According to PBEsol, rock-salt niobium carbide has a bulk modulus of 322 GPa. Experimentally, it has a bulk modulus of 296 GPa.
According to PBE, AlB2N2P (P3m1) (-1.5% biaxial strain in the (0001) plane) has a volume of 9.5 Å³ per atom.
At the PBEsol level, fluorite-type AuIn<sub>2</sub> ((001) biaxial strain, ε = -3%) shows a density of states within about 0.2 eV of the Fermi level of 0.333 states/eV per atom, a mean Fermi velocity of 11.44 10⁵ m/s, a Drude plasma energy (mean over directions) of 7.519 eV, a Drude plasma energy (in the basal plane) of 7.371 eV, a Drude plasma energy (along c) of 7.806 eV and a resistivity times mean free path, ρλ (mean over directions) of 11.08 10⁻¹⁶ Ω m².
According to LDA, Ba1 Cd2 P2 (P-3m1) has a volume of 24.1 Å³ per atom.
At the PBEsol level, 2H-AgInO2 (P63/mmc) shows a lattice constant a of 3.286 Å, a lattice constant c of 12.54 Å, a density of 7.213 g/cm³ and a mean distance to the nearest neighbour of 2.090 Å.
According to PBEsol, B19 MoIr has a volume of 14.5 Å³ per atom. When it is measured, the volume is 14.64 Å³/atom (diffraction).
According to PBEsol, Mg1 Sc1 (Pm-3m) (at the lattice parameters of MgLa) has an electrons' mean free path at 300 K of 2.714 nm.
According to HSE06, In1 N2 Sc1 (P3m1) has a calculated band gap of 2.53 eV.
According to r2SCAN, AlB2-type MgB2 (P6/mmm) (+0.8% uniaxial strain along [0001]) has a resistivity at 300 K of 6.8 μΩ cm. When unstrained MgB2 (P6/mmm) is measured, the resistivity is 9.6 μΩ cm (polycrystal, 300 K).
According to PBEsol, HfSiC2 (P-4m2) (-1% uniaxial strain along [100]) (remark: without LO-TO splitting) has a highest zone-center phonon frequency of 752 cm⁻¹.
At the WC level, Li2PtCl6 (Fm-3m) shows a volume of 22.8 Å³ per atom.
At the PBEsol level, L12 AuCu<sub>3</sub> (Pm-3m) shows a volume of 12.8 Å³ per atom. Experimentally, it has a volume of 13.08 Å³/atom (diffraction).
According to PBEsol, C1 Hf2 N1 (P4/mmm) has a longitudinal speed of sound in a polycrystal of 6.398 km/s, a transverse speed of sound in a polycrystal of 3.929 km/s and an elastic Debye temperature of 567.7 K.
At the PET-OMAD-S (machine-learned potential) level, B1 V2 (P-3m1) shows a volume of 11.1 Å³ per atom.
At the SCAN level, NiAs-type SnCu (P63/mmc) shows a formation energy of -0.02 eV per atom.
According to PBE, ScSe (Fm-3m) (on the lattice of LaSe) has a density of states within about 0.2 eV of the Fermi level of 1.182 states/eV per atom and a mean Fermi velocity of 3.767 10⁵ m/s.